Simulation summary

At the TASK level, tetragonal intermetallic U2Ni2In [P4/mbm, tetragonal] (+2.4% equibiaxial strain in (001)) shows a calculated band gap of 0.00 eV.
At the GGA-PBEsol level, orthorhombic B5P2AsSb2 [Imm2, orthorhombic] shows a ΔH_f of 0.08 eV per atom.
According to r²SCAN, trigonal yttrium zinc oxide YZn2O6 [P-31m, trigonal] has a calculated density of 4.904 g/cc, a mean NN distance of 1.980 Å, a unit-cell parameter a of 4.986 Å, a cell parameter along the c axis of 4.964 Å and a Zn-site bond length averaged over the 6 nearest neighbours of 1.941 Å.
At the PET-OMAD-S (machine-learned potential) level, monoclinic zirconium indium sulfide Zr3In2S6 [C2/m, monoclinic] shows a ΔH_f of -1.32 eV per atom.
At the PBEsol+SOC level, hexagonal intermetallic Ti5Ta [P-62m, hexagonal] (+2.4% [0001] uniaxial strain) shows an average volume per atom of 17.1 Å³ per atom.
According to HSE06, rhombohedral europium tin zinc telluride Eu3SnZnTe5 [R3m, rhombohedral] (external pressure of 0.5 GPa) has a magnetization M of 2.10 μB per atom.
At the PET-OMat-S (machine-learned potential) level, Mn2Co4SiGe [P4/mmm] shows an average volume per atom of 11.5 Å³ per atom.
At the GGA-PBEsol level, cubic cesium sodium gallium bromide Cs2NaGaBr6 [Fm-3m, cubic] (remark: doubtful) shows a hole eff. mass (directional harmonic avg.) of 1.164 m0.
At the r²SCAN level, Ruddlesden–Popper Sr4Cr3O10 (-1.6% equibiaxial strain in (001)) (remark: not the ground state) shows an average volume per atom of 11.9 Å³ per atom.
According to SOGGA, orthorhombic intermetallic Hf3Ti2In3 [Immm, orthorhombic] has a near-Fermi-level density of states (DOS, window half-width ≈ 0.2 eV) of 0.824 states/eV per atom.
According to r²SCAN, trigonal ordered Hg0.75Zn0.25S0.5Se0.5 [P3m1, trigonal] has a ΔH_f of -0.34 eV per atom.
According to HSE06, Ga2Al3AsSb4 [Cm] (-1% uniaxial strain along [010]) has a unit-cell parameter a of 22.30 Å, a lattice parameter b of 4.249 Å, a cell parameter along the c axis of 6.083 Å, a calculated density of 4.684 g/cc, a mean NN distance of 2.581 Å and a shortest center-to-vertex distance in the Sb coordination polyhedron of 2.635 Å.
At the HSE06 level, monoclinic Nb3Ni2Si3Ge [Cm, monoclinic] shows a calculated band gap of 0.00 eV.
According to r²SCAN, rhombohedral scandium molybdenum sulfide Sc2MoS [R-3m, rhombohedral] (remark: doubtful: the cell is unstable against strain in DFT) has a VRH shear modulus G of 26.71 GPa, an aggregate Young's modulus Y (VRH) of 73.69 GPa, a single-crystal elastic constant C11 of 148.7 GPa, a single-crystal elastic constant C12 of 91.27 GPa, a single-crystal elastic constant C13 of 62.74 GPa and a single-crystal elastic constant C33 of 186.8 GPa.
At the r²SCAN level, rhombohedral CuMn2IO6 [R3, rhombohedral] shows an average volume per atom of 11.5 Å³ per atom.
According to GGA-PBEsol, orthorhombic intermetallic Ir3Co4 [Immm, orthorhombic] (external pressure of 6 GPa) has a magnetization M of 0.53 μB per atom.
At the SevenNet-0 (machine-learned potential) level, FeTi2Ge2 [P4/mbm] shows a bulk modulus B_0 of 111 GPa.
According to EAM (force field), ZrMo7 [P4/mmm] has a frequency of the lowest Γ-point optical mode (negative values denote imaginary frequencies) of 147.7 cm-1.
At the r²SCAN level, tetragonal intermetallic AuAg4 [I4/mmm, tetragonal] shows an average volume per atom of 17.3 Å³ per atom.
According to GGA-PBEsol, SnPtO4 [P2/m] has a hole eff. mass (directional harmonic avg.) of 1.921 m0, a VRH shear modulus G of 89.83 GPa, an aggregate Young's modulus Y (VRH) of 233.4 GPa, a polycrystalline Poisson's ratio ν (Hill average) of 0.299 and a longitudinal sound velocity v_l (polycrystalline) of 5.864 km/s.
According to HSE06, cubic molybdenum antimonide Mo3Sb [Pm-3n, cubic] (+3% equibiaxial strain in (001)) has a near-Fermi-level density of states (DOS, window half-width ≈ 0.2 eV) of 0.416 states/eV per atom.
At the HSE06 level, tetragonal barium nickel phosphide Ba2NiP2 [I4/mmm, tetragonal] (remark: doubtful) shows a calculated band gap of 0.86 eV.
Experimentally, Mo2GaC (P63/mmc) has a band gap of 0 eV (MAX phase, a metal, no gap). According to HSE06, Mo2GaC MAX phase [P63/mmc] has a calculated band gap of 0.00 eV.
At the GGA-PBEsol level, Ba3RhC3N3 [P63/m] (at 2 GPa) shows an electron effective mass m* of 0.71 m0.
At the PBEsol+D3(BJ) level, monoclinic C4H12CuN2O4 [P2_1/c, monoclinic] (external pressure of 1 GPa) shows a magnetization M of 0.04 μB per atom.
According to GGA-PBEsol, rhombohedral intermetallic V3Cr4 [R-3, rhombohedral] has an average volume per atom of 11.8 Å³ per atom.
According to GGA-PBEsol, rhombohedral calcium nickel manganese oxide Ca3NiMnO6 [R-3c, rhombohedral] (-1.2% equibiaxial strain in (11-20)) (remark: not the ground state) has a magnetization M of 0.45 μB per atom.
At the r²SCAN+D3(BJ) level, Cd2Ge2PAs3 [C2] shows a hole eff. mass (directional harmonic avg.) of 0.070 m0.
At the vdW-DF2 level, TiTa4Mo [F-43m] shows a polycrystalline Poisson's ratio ν (Hill average) of 0.377, a longitudinal sound velocity v_l (polycrystalline) of 4.169 km/s, a transverse wave speed c_T in a polycrystalline solid of 1.851 km/s and a θ_D^el of 230.2 K.
At the WC level, half-Heusler YNiBi (+2% equibiaxial strain in (001)) shows an average volume per atom of 22.5 Å³ per atom.
At the Stillinger-Weber (force field) level, trigonal Zn6S2SeTe3 [P3m1, trigonal] shows a VRH shear modulus G of 34.94 GPa, an aggregate Young's modulus Y (VRH) of 92.69 GPa, a single-crystal elastic constant C11 of 161.4 GPa, a single-crystal elastic constant C12 of 77.72 GPa, a single-crystal elastic constant C13 of 54.86 GPa and a single-crystal elastic constant C33 of 119.3 GPa.
In experiments on unstrained In6S7 (P21/m), the volume is 22.86 Å³/atom (diffraction). At the GGA-PBEsol level, monoclinic indium sulfide In6S7 [P2_1/m, monoclinic] (-0.75% equibiaxial strain in (010)) shows an average volume per atom of 22.3 Å³ per atom.